crystal, space group, case, theory, remark, net spin moment [μB per atom], experiment
Ni₃Co, P6₃/mmc, -, PBEsol, -, 0.9, "Co0.25Ni0.75 (alloy, fcc, Fm-3m): saturation moment per atom = 0.876 μB (298 K)"
CrSeI, P2₁/m, "2D form, 1 layer", r²SCAN, -, 1.0, -
Ca₂MnBiO₆, C2/m, -, r²SCAN, not the ground state, 0.3, -
(110) V₂Ni₃ surface, Cmcm, 8.3 Å film, r²SCAN, -, 0.3, -
(010) Pt₆Ni₅Si surface, Cmmm, 17.3 Å film, r²SCAN, doubtful, 0.5, -
(010) Mn₂TiS₄ surface, Cm, 6.4 Å film, HSE12, -, 1.3, -
(101) BaFe₂Si₂ surface, I4/mmm, 3.8 Å film, r²SCAN, -, 0.8, -
(010) MnPt₅Ni₆ surface, Cmmm, 11.2 Å film, r²SCAN, -, 0.9, -
PuMn2Si2, I4/mmm, "(100) surface, 5.7 Å film", PBEsol, doubtful, 1.2, -
PrCu2Ge2, I4/mmm, -, r²SCAN, -, 0.5, -
(110) Nb₅Mn₄Ru surface, P4/mmm, 6.5 Å film, PBEsol, -, 0.3, -
Fe₃Pt₂Ni, C2/m, -, GAM, -, 1.7, -
(110) Ti₃MnPd₄ surface, P4/mmm, 6.5 Å film, r²SCAN, doubtful, 0.2, -
MnFe₂Co₃, P4/mmm, -, r²SCAN, -, 2.3, -
FrK2CrO4, I-42m, "(100) surface, 12.7 Å film", HSE06, -, 0.1, -
(110) Mn₂NiAl₃ surface, P4/mmm, 7.8 Å film, HISS, -, 1.3, -
SrPdMnGe2, I-4m2, "(100) surface, 4.3 Å film", HISS, -, 0.8, -
(11-20) chromium gallium carbide surface, R-3m, 5.7 Å film, HSE12, -, 1.3, -
Mg₄MnCd₃S₄Te₄, Cm, -, HSE06, -, 0.3, -
plutonium monoantimonide, Fm-3m, -, HSE12, -, 2.5, saturation moment per atom = 0.335 μB (magnetization along the easy [100] axis)
(101) Zr₂TiGa₂ surface, P4/mbm, 11.6 Å film, HSE06, -, 0.4, -
MnZrS₃, P2₁/m, -, HSE06, -, 1.0, -
Ni2Cu, I41/amd, "(101) surface, 10.3 Å film", PBEsol, -, 0.4, -
(11-20) SrRhF₆ surface, R-3m, 7.2 Å film, PBEsol, -, 0.1, -
BaFe2H6, P6/mmm, "(10-11) surface, 12.3 Å film", GAM, -, 0.6, -
Co₄Pd, R-3m, -, HSE06, "doubtful: the cells may be in different spin or electronic states, so their differences needn't come from the stated change", 1.7, -
VSn₃Se₈, P-3m1, -, BEEF-vdW, -, 0.1, -
Na₃VBr₆, C2, -, PBEsol, -, 0.2, -
ZrHf₃TaCo, Imm2, -, GAM, -, 0.1, -
(11-20) Co₄NiCu surface, P3m1, 6.1 Å film, SOGGA, -, 1.3, -
(010) Ti₄Fe₂As₃ surface, Amm2, 11.1 Å film, r²SCAN, doubtful, 0.4, -
(10-10) UHg₂ surface, P6/mmm, 17.6 Å film, WC, -, 1.1, -